Benchmark for USi3 (Pm-3m)

### Band gap
| source | value | notes |
|---|---|---|
| measured | 0 eV | a metal, no gap |
| r²SCAN-L | 0.00 eV | calculated |
| rVV10 | 0.00 eV | calculated |
| HSEsol | 0.00 eV | calculated |
| OFR2 | 0.00 eV | calculated |
| DFT (PBE) | 0.00 eV | calculated |
| DFT (PBEsol) | 0.00 eV | calculated |
| r²SCAN+rVV10 | 0.00 eV | calculated |
| hybrid DFT (HSE06) | 0.00 eV | calculated |
| DFT (r2SCAN) | 0.00 eV | calculated |
| PBEsol+SOC | 0.00 eV | calculated |
| N12 | 0.00 eV | calculated |
| LDA+SOC | 0.00 eV | calculated |
| DFT-LDA | 0.00 eV | calculated |
| LDA (VWN) | 0.00 eV | calculated |

### Formation energy
| source | value | notes |
|---|---|---|
| measured | -31.2 kcal/mol, or -0.338 eV/atom | formation enthalpy, 298 K |
| measured | -130.5 kJ/mol, or -0.3381 eV/atom | formation enthalpy, cubic, 298 K |
| measured | -130.6 kJ/mol, or -0.3384 eV/atom | formation enthalpy, 298 K |
| measured | -128.9 kJ/mol, or -0.3339 eV/atom | formation enthalpy, tellurium reaction calorimetry |
| DFT (PBEsol) | -0.436 eV/atom | calculated |
| PBE+D3 | -0.462 eV/atom | calculated |
| PET-OMATPES (a learned potential that was trained on r²SCAN), at its own relaxed structure and not DFT's | -0.285 eV/atom | calculated |
| r²SCANh | -0.361 eV/atom | calculated |
| hybrid DFT (HSE06) | -0.424 eV/atom | calculated |
| HSE06+D3 | -0.489 eV/atom | calculated |
| optB86b-vdW | -0.362 eV/atom | calculated |
| DFT (PBE) | -0.378 eV/atom | calculated |
| DFT-LDA | -0.395 eV/atom | calculated |
| DFT (r2SCAN) | -0.307 eV/atom | calculated |
| PET-OMat (a learned potential that was trained on PBE), at its own relaxed structure and not DFT's | -0.366 eV/atom | calculated |
| r²SCAN+D4 | -0.336 eV/atom | calculated |
| PBE0 | -0.433 eV/atom | calculated |
| r²SCAN-L | -0.252 eV/atom | calculated |

### Density
| source | value | notes |
|---|---|---|
| measured | 8.15 g/cm³ | L12 type, X-ray |
| measured | 8.3 g/cm³ | - |
| measured | 8.12 g/cm³ | X-ray |
| measured | 8.11 g/cm³ | - |
| DFT (PBE) | 8.21 g/cm³ | calculated |
| DFT (PBEsol) | 8.46 g/cm³ | calculated |
| DFT (r2SCAN) | 8.2 g/cm³ | calculated |

### Volume
| source | value | notes |
|---|---|---|
| measured | 16.36 Å³/atom | diffraction |
| measured | 16.44 Å³/atom | diffraction |
| DFT (PBE) | 16.3 Å³/atom | calculated |
| PBE0 | 16.2 Å³/atom | calculated |
| OFR2 | 15.93 Å³/atom | calculated |
| hybrid DFT (HSE06) | 15.86 Å³/atom | calculated |
| DFT (PBEsol) | 15.82 Å³/atom | calculated |
| revTPSS | 15.71 Å³/atom | calculated |
| PET-MAD-S 1.6 (machine-learned potential) | 16.06 Å³/atom | calculated |
| r²SCANh | 16.3 Å³/atom | calculated |
| DFT (r2SCAN) | 16.09 Å³/atom | calculated |
| r²SCAN-L | 16.33 Å³/atom | calculated |
| vdW-DF-cx | 16.06 Å³/atom | calculated |
| optB86b-vdW | 16.27 Å³/atom | calculated |
| DFT-LDA | 15.6 Å³/atom | calculated |
| CHGNet 0.3.0 (machine-learned potential) | 16.33 Å³/atom | calculated |

### Lattice constant a
| source | value | notes |
|---|---|---|
| measured | 4.04 Å | Cu3Au type |
| measured | 4.034 Å | L12 type |
| measured | 4.035 Å | Cu3Au type |
| measured | 4.035 Å | X-ray diffraction |
| revTPSS | 3.976 Å | calculated |
| DFT (r2SCAN) | 4.007 Å | calculated |
| PBE+D3 | 3.973 Å | calculated |
| vdW-DF-cx | 4.005 Å | calculated |
| PBE0 | 4.016 Å | calculated |
| r²SCAN+D3 | 4 Å | calculated |
| DFT (PBE) | 4.023 Å | calculated |
| r²SCAN+D4 | 4.008 Å | calculated |
| DFT-LDA | 3.966 Å | calculated |
| hybrid DFT (HSE06) | 4.019 Å | calculated |
| BEEF-vdW | 4.023 Å | calculated |
| optB88-vdW | 4.059 Å | calculated |
| r²SCANh | 4.025 Å | calculated |
| DFT (PBEsol) | 3.985 Å | calculated |